Simulation summary

Task: estimate the r²SCAN result for an As_{Ge} center (site 5 of 5) in ordered Sn0.2Ge0.8 in Imm2, no. 44 (doped with 12.5% arsenic).
Answer: D(E) averaged from about 0.4 eV below to about 0.4 eV above EF 0.175 states/eV per atom

Task: estimate the WC result for an Y_{Cd} center in Ca1 Cd1 F4 in P4/mmm, no. 123 (1 of 4 replaced).
Answer: theoretical width of the largest electronic gap close to EF 3.924 eV and theoretical energy gap between occupied and unoccupied states 0.000 eV

Q: What does PBEsol give for a neutral V_{O} center in NbO (niobium(II) oxide) in Pm-3m, no. 221 (24-site supercell)?
A: The D(E) averaged from about 0.4 eV below to about 0.4 eV above EF is 0.403 states/eV per atom.

Task: estimate the LDA result for a Se_{Cl} center (2-fold site) in HfCl4 (hafnium(IV) chloride) in P-1, no. 2 (1 of 24 replaced) (remark: doubtful: it includes the strain energy of another functional's geometry).
Answer: substitution energy 3.09 eV

Q: What does LDA give for Nb1 Pt2 in Immm, no. 71?
A: The D(E) averaged from about 0.2 eV below to about 0.2 eV above EF is 0.532 states/eV per atom and the ⟨vF⟩ is 6.275 10⁵ m/s.

Task: estimate the WC result for a Si_{As} center (site 2 of 4) in Al1 As4 In5 P2 in Pm, no. 6 (1 of 8 replaced) (remark: doubtful: it includes the strain energy of another functional's geometry).
Answer: substitution energy 1.42 eV

Task: estimate the PBEsol result for ThCr2Si2-type BaCo2As2 in I4/mmm.
Answer: D(E) averaged from about 0.4 eV below to about 0.4 eV above EF 0.803 states/eV per atom, spin polarisation near the Fermi level 16.01 % and maximum local spin moment 0.475 μB

Experiment gives Al (Fm-3m) a work function of 4.1 eV (typical value).
Task: estimate the PBE result for a hcp aluminium(10-10) slab in P63/mmc, no. 194 (film 12.4 angstroms in thickness).
Answer: electron work function 4.05 eV

Task: estimate the LDA result for an Al3 Cu2(10-10) slab in P-3m1, no. 164 (film 10.8 angstroms in thickness).
Answer: electron work function 4.75 eV

Task: estimate the PBE+D3(BJ) result for a neutral V_{Sb} center (site 1 of 4) in ordered Sb2Se0.5Te2.5 in P1, no. 1 (30-atom host supercell, chemical potentials taken from the elemental phases) (remark: doubtful).
Answer: energy of formation 1.45 eV

Experiment gives LiBr (Fm-3m) a band gap of 7.6 eV.
Task: estimate the PBE0 result for NaCl-type lithium bromide.
Answer: theoretical VBM–CBM gap 7.08 eV

Q: What does PBE give for an Au1 La1(110) slab in Pm-3m, no. 221 (film 5.3 angstroms in thickness)?
A: The D(E) averaged from about 0.2 eV below to about 0.2 eV above EF is 1.143 states/eV per atom.

Q: What does LDA give for a sheet of 2H-TaS2 in P63/mmc (1 layer)?
A: The D(E) averaged from about 0.2 eV below to about 0.2 eV above EF is 0.751 states/eV per atom.

Q: What does r²SCAN give for Ge4 Si4 Ta3 W1 in Cm, no. 8?
A: The cell volume per atom is 15.0 A^3/atom.

Task: estimate the SevenNet-0+D3(BJ) (machine-learned potential) result for Ga3AlO6 in R3.
Answer: ΔEf -2.24 eV per atom

Q: What does HSE06@PBE give for a neutral F_{i} center in periclase (magnesium monoxide) (32-site supercell)?
A: The theoretical energy gap between occupied and unoccupied states is 3.480 eV, the net spin magnetic moment per cell is 1 μB and the maximum local spin moment is 0.411 μB.